Calculated properties

At the DFT (r2SCAN) level, ScYTe2 [R-3m, #166] shows an energy width of the hyperbolic regime of 0.00 eV, a CIELAB chroma C*ab of 35, a lightness L* of 51, a redness (a*) of 35, a CIE 1976 colour parameter b* of 7 and a plasma energy (minimum over polarisation directions) of 4.96 eV.
According to DFT (r2SCAN), Pt3Ba [R-3m, #166] has a volume of 24.6 Å³/atom.
At the HSE06+D3 level, InZnCsAs2 [P21/c, #14] shows a theoretical bandgap of 0.73 eV.
According to DFT (r2SCAN), the (10-1) surface of Pd3Ca7O12 [C2, #5] has a surface energy per unit area of 1.29 J/m².
According to r2SCAN+rVV10, Li5PbBi5ZnCl24 [I-4] has a heat of formation of -1.49 eV/atom.
At the hybrid DFT (HSE06) level, SnCs4O4 [P-43n, #218] shows a theoretical bandgap of 4.37 eV.
At the DFT (r2SCAN) level, InY3As4 [Pm-3m, #221] shows a volumetric mass density of 5.74 g cm⁻³, an E_hull (compound itself excluded from the hull) of 126 meV atom⁻¹, a cohesive energy Ec of 4.61 eV/atom and a DOS(EF) of 0.20 per eV per atom.
According to r2SCAN+rVV10, YInTe2 [R-3m] has a volume of 33.2 Å³/atom.
According to DFT (r2SCAN), Ni2Co [P-3m1, #164] has a heat of formation of 0.00 eV/atom.
According to DFT (r2SCAN), Fe3Co4 [P4/mmm] has a volumetric mass density of 8.42 g cm⁻³, an E_hull (compound itself excluded from the hull) of 5 meV atom⁻¹, a cohesive energy Ec of 4.88 eV/atom and a DOS(EF) of 0.44 per eV per atom.
At the r2SCAN+U level, bismuth chromite (BiCrO3) [R3c, #161] shows a maximum local magnetic moment of 2.40 μ_B, a saturation magnetization of 0.00 T and an energy of the lowest non-ferromagnetic order relative to the ferromagnetic state of -17 meV per magnetic atom. Measurements on BiCrO3 (C2/c) find a saturation moment per atom of 0.01 μB (in a saturating field, approximate weak net moment of antiferromagnet, below 120 K). Measurements on BiCrO3 (C2/c) find an ordered moment of 2.55 μB (for Cr, by neutron diffraction).
At the DFT (r2SCAN) level, ZnMgO2 [P-6m2, #187] shows an E_hull (compound itself excluded from the hull) of 59 meV atom⁻¹.
At the DFT (r2SCAN) level, magnesium thioaluminate (MgAl2S4) [Fd-3m, #227] shows a total magnetic moment per atom of 0.00 Bohr magnetons per atom.
At the DFT (r2SCAN) level, the (111) surface of Be2NiCo [Pmc21, #26] shows a surface energy per unit area of 2.56 J/m².
At the DFT (r2SCAN) level, the (111) surface of GaMgLi2 [F-43m, #216] shows a surface energy per unit area of 0.73 J/m².
At the r2SCAN+rVV10 level, Sn3Ge4Si [R3m, #160] shows a volumetric mass density of 5.28 g cm⁻³, an E_hull (compound itself excluded from the hull) of 69 meV atom⁻¹, a cohesive energy Ec of 3.86 eV/atom and a DOS(EF) of 0.02 per eV per atom.
At the DFT (r2SCAN) level, R-niobium(V) oxide [C2/m, #12] shows a modulus of elasticity in shear of 55 GPa and an E-modulus of 149 GPa. Measurements on Nb2O5 (P2/m) find a shear modulus of 58.5 GPa (polycrystal, 295 K, sonic resonance). Measurements on Nb2O5 (phase not stated) find a Young's modulus of 180 GPa (298 K).
According to DFT (r2SCAN), the (510) surface of Ti7Hf3O20 [P2/c, #13] has a surface energy per unit area of 1.30 J/m².
According to r2SCANh, MoInScO6 [Pbcn, #60] has a volume of 11.7 Å³/atom.
At the DFT (r2SCAN) level, the (101) surface of TaY4N5 [C2/m, #12] shows a workfunction of 1.63 eV.
According to hybrid DFT (HSE06), scandium borate (ScBO3) [P21/c, #14] has a theoretical Eg (direct) of 6.36 eV.
At the hybrid DFT (HSE06) level, LiMgIn3As4 [P-4m2] shows a theoretical bandgap of 0.78 eV.
At the DFT (r2SCAN) level, the (110) surface of Li2In3Sn3 [Imm2] shows a surface energy per unit area of 0.60 J/m².
According to r2SCAN+D4, Al4Hf2C5 [R-3m, #166] has a modulus of elasticity in shear of 145 GPa and an E-modulus of 350 GPa.